At the HSE06 level, a selenium self-interstitial in TlDySe2 in R-3m, #166 (remark: further charges may be stable; 4f levels left out) shows a transition level above valence band (0/-2) of 0.78 eV and a transition level below conduction band (0/-2) of 0.92 eV.

At the r2SCAN+rVV10 shifted to the HSE06 gap level, KCuOsCl6 in C2, #5 shows a direct absorption at 589 nm of 0.0096 per μm.

According to r2SCAN+SOC, Y3Co7Zn2 in R-3m, #166 has a magnetic anisotropy constant of 0.22 MJ/m³, a magnetic anisotropy energy of 0.036 meV per magnetic atom, a magnetic anisotropy field of 0.98 T, a magnetic hardness parameter of 0.92 and a bound on the energy product of 66 kJ/m³.

At the r²SCAN level, the 197Au Mössbauer spectrum of Ca2AuGeSi2 in Fmmm, #69 shows a quadrupole splitting (Au) of 3.65 mm/s, a field gradient Vzz (Au) of 33.7 ×10²¹ V/m² and a field gradient's asymmetry (Au) of 0.35.

At the r²SCAN level, Mg2Rh5B3 in P4/mbm, #127 shows an elastic constant (C44) of 17.9 GPa.

According to r2SCAN+SOC, Zr6CrSb2 in P-62m, #189 has a magnetic anisotropy constant of 0.026 MJ/m³ and a magnetic anisotropy energy of 0.032 meV per magnetic atom.

According to r2SCAN with HSE06 band edges, a potassium self-interstitial in KPO3 in P2_1/c, #14 (growth conditions giving the lowest defect formation energy) (remark: further charges may be stable) has a formation energy with Fermi level in mid gap of 0.83 eV.

According to r²SCAN, Sc8IrAl2 in Immm has a field gradient Vzz (Ir) of -28.8 ×10²¹ V/m², a field gradient's asymmetry (Ir) of 0.33, a quadrupole coupling size (Ir) of 568 MHz and a highest NQR line (Ir) of 289 MHz.

At the HSE06 level, Na2Mn2RhO6 in C2/m, #12 shows a calculated band gap of 1.01 eV.

According to r2SCAN+rVV10, K2NpGeTe4 in P2/m, #10 has an energy above hull of 71 meV/atom.

At the r2SCAN+SOC level, YFe2B2 in I4/mmm, #139 shows an orbital moments (spins along c, B) of -0.002 μB, an orbital moments (spins along a, Y) of -0.008 μB and an orbital moments (spins along a, B) of -0.002 μB.

At the r2SCAN+rVV10 level, Mg2HgSe3 in Cc shows a rms displacement along one axis at 298 K (Mg) of 0.133 Å, a rms displacement along one axis at 298 K (Hg) of 0.174 Å and a rms displacement along one axis at 298 K (Se) of 0.127 Å.

According to HSE06+SOC, free carriers (electrons) in Cu2SnO3 in Imm2, #44 has a Seebeck coefficient at 900 K (doping 1e+18 per cm³) of -27 μV/K, a Seebeck coefficient at 900 K (doping 1e+19 per cm³) of -28 μV/K, a Seebeck coefficient at 900 K (doping 1e+20 per cm³) of -41 μV/K and a Seebeck coefficient at 900 K (doping 1e+21 per cm³) of -48 μV/K.

According to r²SCAN, LaYIrGa in Amm2, #38 has a field gradient Vzz (La) of 5.20 ×10²¹ V/m², a field gradient's asymmetry (La) of 0.27, a quadrupole coupling size (La) of 25.9 MHz and a highest NQR line (La) of 5.51 MHz.

At the GW (G0W0@HSE06) level, ordered Cd0.8Zn0.2O in R3m, #160 shows a calculated least direct gap of 1.77 eV, a calculated band gap with spin-orbit coupling of 1.75 eV and a calculated least direct gap with spin-orbit coupling of 1.75 eV. Experimentally, Cd0.8Zn0.2O (alloy, Fm-3m) has an optical gap of 2.52 eV (film, Optical gap).

At the r²SCAN level, KAu4In2 in I4/mcm shows a quadrupole coupling size (Au) of 238 MHz and a highest NQR line (Au) of 136 MHz.